Computed values

When monoclinic Ta3Th2Si4 [P21/c] is calculated with r2SCAN meta-GGA, the cell volume per atom is 18.9 Å3/atom.

When CaSmGa4 [F-43m] is calculated with r2SCAN meta-GGA, the cell volume per atom is 20.2 Å3/atom.

When Ba2La2MgTi3O12 [P1] is calculated with r2SCAN meta-GGA, the cell volume per atom is 12.6 Å3/atom.

When tetragonal Ba11C2N10 [P42nm] is calculated with DFT (PBEsol), the cell volume per atom is 22.8 Å3/atom.

When orthorhombic Ag3SbSe4 [Pmn21] is calculated with r2SCAN+rVV10, the cell volume per atom is 26.1 Å3/atom.

Experimentally, Cs2S (Pnma) has a volume of 39.93 Å³/atom (diffraction). When anti-PbCl2-type caesium sulfide is calculated with r2SCAN+U+rVV10, the cell volume per atom is 39.0 Å3/atom.

When orthorhombic TlTi5 [Cmmm] is calculated with r2SCAN meta-GGA, the cell volume per atom is 18.1 Å3/atom.

We ran HSE06+D3 on trigonal Nd2GeBr2 [P-3m1] and found that its cell volume per atom is 30.1 Å3/atom.

We ran r2SCAN+rVV10 on orthorhombic Sc2SeS2 [Immm] and found that its cell volume per atom is 22.5 Å3/atom.

When monoclinic HgAg2SiTeS3 [Cm] is calculated with r2SCAN meta-GGA, the cell volume per atom is 24.2 Å3/atom.

When La3Cu2 [I4/mmm] is calculated with r2SCAN meta-GGA, the cell volume per atom is 27.1 Å3/atom.

As measured, NdMnO3 (Pnma) has a volume of 11.95 Å³/atom (diffraction). When orthorhombic neodymium manganite is calculated with r2SCAN+U, the cell volume per atom is 12.1 Å3/atom.

We ran r2SCAN meta-GGA on tetragonal Y2Ba3O6 [I4/mmm] and found that its cell volume per atom is 18.7 Å3/atom.

When ZnIn2SnO6 [R3] is calculated with r2SCAN meta-GGA, the cell volume per atom is 12.0 Å3/atom.

When orthorhombic PbLa2Ge2 [Cmmm] is calculated with r2SCAN+rVV10, the cell volume per atom is 26.9 Å3/atom.

We ran r2SCAN meta-GGA on tetragonal Zn3Ni [I4/mmm] and found that its cell volume per atom is 12.6 Å3/atom.

Measurements on Cr3C2 (Pnma) find a volume of 9.02 Å³/atom (diffraction). When orthorhombic chrome carbide is calculated with r2SCAN meta-GGA, the cell volume per atom is 8.9 Å3/atom.

When orthorhombic Pb3In2Cd [Cmmm] is calculated with r2SCAN meta-GGA, the cell volume per atom is 28.4 Å3/atom.

When tetragonal ordered Mg0.8Zn0.2O [I4/m] is calculated with vdW-DF3-opt2, the cell volume per atom is 9.5 Å3/atom.

When monoclinic V2(SO4)3 (vanadium(III) sulfate) [P21/c] is calculated with r2SCAN+U, the cell volume per atom is 12.3 Å3/atom.

When orthorhombic Co5Gd2B4 [Fmmm] is calculated with r2SCAN meta-GGA, the cell volume per atom is 11.3 Å3/atom.

Experiment gives BaTi6O13 (P-1) a volume of 11.44 Å³/atom (diffraction). We ran HSE06 hybrid DFT on BaTi6O13 [P-1] and found that its cell volume per atom is 11.5 Å3/atom.

We ran r2SCAN meta-GGA on trigonal GaVTiC [P-3m1] and found that its cell volume per atom is 12.7 Å3/atom.

We ran r2SCAN meta-GGA on Ca3Cu4Si4 [Immm] and found that its cell volume per atom is 17.2 Å3/atom.

We ran r2SCAN meta-GGA on triclinic CuV2O6 (copper metavanadate) [P-1] and found that its cell volume per atom is 12.3 Å3/atom.

When tetragonal Zr5Se4 [I4/m] is calculated with r2SCAN meta-GGA, the cell volume per atom is 22.2 Å3/atom.

When monoclinic ordered Hf0.5Zr0.5O2 [P21/c] is calculated with r2SCAN meta-GGA, the cell volume per atom is 12.7 Å3/atom.

When tetragonal AuCo2Tm5 [I4/mcm] is calculated with r2SCAN meta-GGA, the cell volume per atom is 22.0 Å3/atom.

Experiment gives SiO2 (P41212) a volume of 14.35 Å³/atom (diffraction). When α-cristobalite silica [P41212] is calculated with r2SCAN meta-GGA, the cell volume per atom is 14.3 Å3/atom.

We ran r2SCAN meta-GGA on orthorhombic BiInSr [Pnma] and found that its cell volume per atom is 35.5 Å3/atom.

When cubic BeZn3Se4 [P-43m] is calculated with r2SCAN meta-GGA, the cell volume per atom is 21.3 Å3/atom.

We ran r2SCAN meta-GGA on YHf3N4 [R-3m] and found that its cell volume per atom is 12.2 Å3/atom.